Computed values

Crystal, Space group, Theory, Remark, Cell volume per atom [Å3/atom], experimental value
Ni3Sn-type LaAl3, P63/mmc, AM05, -, 22, -
H3PO4, P21/c, r²SCAN, -, 10, "volume = 9.51 Å³/atom (295 K, diffraction)"
cubic MnPd, Pm-3m, PBE+D3, -, 14, volume = 15.63 Å³/atom (diffraction)
tetragonal ThOTe, P4/nmm, BLYP, it relaxed far from the starting structure, 42, volume = 21.47 Å³/atom (diffraction)